Computed values

HfMoCN (space group P-6) / r2SCAN+SOC / near-Fermi-level density of states (DOS, window half-width ≈ 0.4 eV) 0.421 states/eV per atom
niobium titanium aluminum carbide (Nb2TiAlC2) (space group P63mc) / rev-vdW-DF2 / near-Fermi-level density of states (DOS, window half-width ≈ 0.4 eV) 0.328 states/eV per atom
Mg2RhAl2In (space group C2/m) / r2SCAN / near-Fermi-level density of states (DOS, window half-width ≈ 0.4 eV) 0.335 states/eV per atom / highest phonon frequency at q = 0 for the cell used in the calculation 423.3 cm⁻¹
titanium vanadium oxide (Ti3VO6) (space group R3) / r2SCAN+rVV10 / near-Fermi-level density of states (DOS, window half-width ≈ 0.4 eV) 0.374 states/eV per atom / DOS spin polarization near EF -54.45 % / largest on-site spin moment 1.902 μ_B / energy relative to the composition-weighted average of V2O3 and Ti2O3 in their R-3c forms -41.71 meV per atom
iron gallium silicide (Fe2Ga2Si) (space group C2/m) / PBEsol+SOC / near-Fermi-level density of states (DOS, window half-width ≈ 0.4 eV) 0.976 states/eV per atom
CaMgPb intermetallic (space group Pnma) / PBEsol / near-Fermi-level density of states (DOS, window half-width ≈ 0.4 eV) 0.218 states/eV per atom / Hill shear modulus 27.91 GPa / Young's modulus E in the Hill approximation 67.96 GPa / Poisson's ratio (Hill) 0.217 / speed of sound (longitudinal, polycrystalline) 3.740 km s⁻¹ / aggregate shear-wave velocity VS 2.248 km s⁻¹
Hf2ZrPt3Ni3Zn3 (space group Imm2) / r2SCAN / near-Fermi-level density of states (DOS, window half-width ≈ 0.4 eV) 0.579 states/eV per atom / highest phonon frequency at q = 0 for the cell used in the calculation 212.0 cm⁻¹
Zn3AgAl2 intermetallic (space group Pm) / r2SCAN (remark: doubtful: it relaxed to a cell whose proportions differ from the given one's by over 8%) / near-Fermi-level density of states (DOS, window half-width ≈ 0.4 eV) 0.260 states/eV per atom / highest phonon frequency at q = 0 for the cell used in the calculation 296.4 cm⁻¹ / energy relative to the composition-weighted average of Ag2Al and Zn2Al in their Cmcm forms 6.290 meV per atom
La6As2SbP3 (space group C2/m) / LAK / near-Fermi-level density of states (DOS, window half-width ≈ 0.4 eV) 0.081 states/eV per atom
Ir8PdPt intermetallic (space group P4/m) / PBEsol / near-Fermi-level density of states (DOS, window half-width ≈ 0.4 eV) 1.060 states/eV per atom / Hill shear modulus 198.9 GPa / Young's modulus E in the Hill approximation 503.0 GPa / highest phonon frequency at q = 0 for the cell used in the calculation 211.6 cm⁻¹ / energy relative to the composition-weighted average of Ir4Pt and Ir4Pd in their I4/m forms -0.067 meV per atom / Poisson's ratio (Hill) 0.264
PdPt5Cu2 (space group I4/mmm) / r2SCAN / near-Fermi-level density of states (DOS, window half-width ≈ 0.4 eV) 1.170 states/eV per atom / highest phonon frequency at q = 0 for the cell used in the calculation 227.2 cm⁻¹ / energy relative to the composition-weighted average of Pt3Cu and Pd3Cu in their P4/mmm forms -17.70 meV per atom
La3HfSc2Ga6 intermetallic (space group Cmmm) / vdW-DF2 / near-Fermi-level density of states (DOS, window half-width ≈ 0.4 eV) 0.799 states/eV per atom
TaNbPt2Pd8 (space group C2/m), +3% uniaxial strain along [100] / LDA / near-Fermi-level density of states (DOS, window half-width ≈ 0.4 eV) 0.661 states/eV per atom
AlB2-type TiB2 (space group P6/mmm) / AM05+SOC / near-Fermi-level density of states (DOS, window half-width ≈ 0.4 eV) 0.142 states/eV per atom
aluminum zinc phosphide (Al3Zn5P4) (space group Cm) / PBEsol / near-Fermi-level density of states (DOS, window half-width ≈ 0.4 eV) 0.339 states/eV per atom / Hill shear modulus 34.11 GPa / Young's modulus E in the Hill approximation 89.54 GPa / highest phonon frequency at q = 0 for the cell used in the calculation 433.2 cm⁻¹ / Poisson's ratio (Hill) 0.312 / speed of sound (longitudinal, polycrystalline) 5.202 km s⁻¹
Sc6Sn2SiTe3 (space group C2/m) / AM05 / near-Fermi-level density of states (DOS, window half-width ≈ 0.4 eV) 0.342 states/eV per atom
L12 PtFe3 / r2SCAN / near-Fermi-level density of states (DOS, window half-width ≈ 0.4 eV) 0.874 states/eV per atom / DOS spin polarization near EF -73.25 % / highest phonon frequency at q = 0 for the cell used in the calculation 287.6 cm⁻¹ / largest on-site spin moment 3.111 μ_B [observed: ordered moment = 2.7 μB (for Fe)]
tantalum niobium sulfide (TaNbS2) (space group P-31m) / r2SCAN / near-Fermi-level density of states (DOS, window half-width ≈ 0.4 eV) 0.576 states/eV per atom / highest phonon frequency at q = 0 for the cell used in the calculation 376.5 cm⁻¹ / energy relative to the composition-weighted average of NbS and TaS in their P63/mmc forms -2.818 meV per atom
TaNiCu4 intermetallic (space group F-43m) / TM / near-Fermi-level density of states (DOS, window half-width ≈ 0.4 eV) 0.489 states/eV per atom
Sc2NbSiO7 (space group Cm), on the lattice of Sc2NbVO7 / r2SCAN (remark: doubtful: a missing or small moment may come from starting with too little spin, or none) / near-Fermi-level density of states (DOS, window half-width ≈ 0.4 eV) 0.383 states/eV per atom
Hf4ZrS9Te (space group P3m1) / rVV10 / near-Fermi-level density of states (DOS, window half-width ≈ 0.4 eV) 0.203 states/eV per atom / Hill shear modulus 23.73 GPa / Young's modulus E in the Hill approximation 58.91 GPa / elastic stiffness coefficient c11 125.2 GPa / elastic stiffness coefficient c12 25.54 GPa / elastic stiffness coefficient c13 11.37 GPa
V5Cr intermetallic (space group Cmmm) / LDA / near-Fermi-level density of states (DOS, window half-width ≈ 0.4 eV) 1.397 states/eV per atom
Y6C2NO3 (space group C2/m), at 2 GPa / r2SCAN-L / near-Fermi-level density of states (DOS, window half-width ≈ 0.4 eV) 0.138 states/eV per atom
Ti4Ta4SiGe3 (space group Amm2), +2.4% biaxial strain in the (100) plane, other dimensions held / HSE03 / near-Fermi-level density of states (DOS, window half-width ≈ 0.4 eV) 0.485 states/eV per atom / energy relative to the unstrained structure 24.45 meV per atom / average of the two in-plane principal stresses (tension taken as positive) 9.118 GPa
titanium vanadium germanide (TiVGe) (space group P4/nmm) / LDA / near-Fermi-level density of states (DOS, window half-width ≈ 0.4 eV) 0.617 states/eV per atom
Pd3TeS5 (space group Cm) / LAK / near-Fermi-level density of states (DOS, window half-width ≈ 0.4 eV) 0.281 states/eV per atom
lanthanum palladium silicide (La2PdSi3) (space group C2) / r2SCAN / near-Fermi-level density of states (DOS, window half-width ≈ 0.4 eV) 0.430 states/eV per atom
Ag2Sb2O7 (space group C2/m) / PBEsol / near-Fermi-level density of states (DOS, window half-width ≈ 0.4 eV) 0.311 states/eV per atom
Sr3Ca3CoCu2Al3 (space group Cm) / PBEsol / near-Fermi-level density of states (DOS, window half-width ≈ 0.4 eV) 0.882 states/eV per atom
bcc In / r2SCAN / near-Fermi-level density of states (DOS, window half-width ≈ 0.4 eV) 0.445 states/eV per atom / isotropically averaged Drude plasma energy 10.77 eV / ⟨ρλ⟩ (orientational average) 6.994 10⁻¹⁶ Ω m² [observed: In (I4/mmm): plasma energy = 10.9 eV (unrestricted Drude plus two-Lorentz fit)]
Zr4Ta4ZnAu3 intermetallic (space group I4mm) / PBEsol / near-Fermi-level density of states (DOS, window half-width ≈ 0.4 eV) 0.823 states/eV per atom / Hill shear modulus 57.04 GPa / Young's modulus E in the Hill approximation 152.6 GPa / elastic stiffness coefficient c11 244.8 GPa / elastic stiffness coefficient c12 90.34 GPa / elastic stiffness coefficient c13 130.2 GPa
Ga2BiSbSe8 (space group Cmmm) / HSE06 / near-Fermi-level density of states (DOS, window half-width ≈ 0.4 eV) 0.403 states/eV per atom